| Crystal | Space group | System | Method | Remark | Result | expt. |
|---|---|---|---|---|---|---|
| hexagonal Ni5Pr | P6/mmm | (0001) in-plane biaxial strain of +0.8% | GGA-PBEsol | - | volume 13.1 Å³/atom | unstrained Ni5Pr (P6/mmm): volume 14.17 Å³/atom (diffraction) |
| orthorhombic Fe5MnNi6 | Immm | - | r²SCAN | - | magnetic moment 1.78 μB/atom | - |
| rhombohedral AlBa2Ir | R3m | - | GGA-PBEsol | - | elastic constant C13 6.56 GPa; elastic constant C33 19.63 GPa; elastic constant C44 2.55 GPa; Poisson's ratio (Hill average) 0.380; longitudinal speed of sound in a polycrystal 2.141 km/s; transverse speed of sound in a polycrystal 0.941 km/s | - |
| MnP-type WP | Pnma | - | vdW-DF-cx | - | density of states within about 0.2 eV of the Fermi level 0.397 states/eV per atom | - |
| tetragonal FeSi2 | I4/mmm | - | HSE | - | largest spin moment on one atom 2.231 μB | - |
| monoclinic C8H8BrNO2 | P21 | under an applied pressure of 4 GPa | MACE-MPA-0+D3(BJ) (machine-learned potential) | without LO-TO splitting | highest zone-center phonon 3484 cm-1 | - |
| ScCoC2 | Amm2 | - | r²SCAN | doubtful | mean Fermi velocity 2.516 10⁵ m/s | - |
| orthorhombic Rh5Ta3 | Cmmm | (010) in-plane biaxial strain of +2.4% | r²SCAN | - | longest distance from Ta to its first shell of neighbours 3.019 Å; strain normal to the (010) plane -2.696 % | - |